Computed values

Ti4CuGaN2 in P-6m2 by PET-OMat-S (machine-learned potential) => formation energy per atom -1.1 eV/atom
AlB₃N₄ in P4̄3m, -3% uniaxial strain along [111] by r2SCAN => atomic volume 7 Å3/atom
In₅NP₃As in Imm2, -3% uniaxial strain along [100], other dimensions held by LDA => calculated energy gap 0.0 eV
GeSb4Se7 in P-3m1, +3% shear strain between [1-100] and [0001] by rVV10 => calculated energy gap 0.0 eV
W₂TiSb in P4₂/mmc by SevenNet-0 (machine-learned potential) => formation energy per atom -0.1 eV/atom
zinc-blende InSb in F4̄3m by PET-MAD-S 1.6 (machine-learned potential) => atomic volume 35 Å3/atom; vs experimental value: volume 34.12 Å³/atom (diffraction)
Sn₈Cu₂PdIn in I4/mmm by r2SCAN => atomic volume 24 Å3/atom
ordered Zr₀.₂₅Ti₀.₇₅S₂ in R3̄m, at 1.5 GPa by GFN1-xTB (tight binding) => calculated E_g^dir 0.194 eV